{"formula": "InSbSe₃", "sg": "R3m", "case": "freestanding sheet, 2-layer stack", "xc": "r2SCAN+D3(BJ)", "computed band gap [eV]": 0.6, "experiment": "bulk InSbSe3 (Pnma): band gap = 0.92 eV (optical measurement)"}
{"formula": "galena (PbS)", "sg": "Fm-3m", "case": "(110) surface, 14.6 Å film", "xc": "hybrid DFT (HSE06)", "electron affinity [eV]": 4.0, "experiment": "PbS (Fm-3m): electron affinity = 4.6 eV (300 K)"}
{"formula": "HfZrSi₂O₈", "sg": "I-4m2", "case": "point defect Sb_Si (site 2 of 2), sublattice concentration 1/6", "xc": "DFT (PBEsol)", "remark": "doubtful", "substitution energy [eV]": 7.3}
{"formula": "Tl₅InI₆", "case": "freestanding sheet", "xc": "DFT (r2SCAN)", "remark": "doubtful", "ionization energy [eV]": 5.1}
{"formula": "Ru3Ir", "sg": "Imm2", "case": "(100) surface, 8.1 Å film", "xc": "DFT (PBE)", "density of states within about 0.2 eV of the Fermi level [states/eV per atom]": 1.488}
{"formula": "lautite (CuAsS)", "sg": "Pnma", "case": "(100) surface plane, film 11.2 angstroms in thickness", "xc": "DFT-LDA", "remark": "doubtful: the gap is so narrow that the bands may be crossed or inverted", "computed smallest direct gap [eV]": 0.223}
{"formula": "RbAsO₂", "sg": "Pbcm", "xc": "HSE06@PBE", "computed band gap [eV]": 5.2}
{"formula": "alpha-CsHF₂", "case": "point defect O_F, sublattice concentration 1/16", "xc": "DFT (PBEsol)", "net spin moment of the cell [μB]": 1}
{"formula": "Sn₂SeS₃", "sg": "R-3m", "xc": "SevenNet-l3i5 (machine-learned potential)", "volume [Å³/atom]": 25}
{"formula": "MnFe₃", "sg": "Pm-3m", "xc": "DFT (PBEsol)", "remark": "doubtful", "density of states within about 0.4 eV of the Fermi level [states/eV per atom]": 1.565}
{"formula": "4H-SiC", "case": "(10-10) surface plane, H-terminated 10.7 Å slab", "xc": "DFT (PBE)", "ionization energy [eV]": 5.0}
{"formula": "Li₃AsO₄", "sg": "Pmn2₁", "case": "point defect V_O⁰ (site 1 of 3), vs. pure elements, 32 atoms/cell", "xc": "DFT (PBE)", "remark": "doubtful: it includes the strain energy of another functional's geometry", "defect formation energy [eV]": 3.0}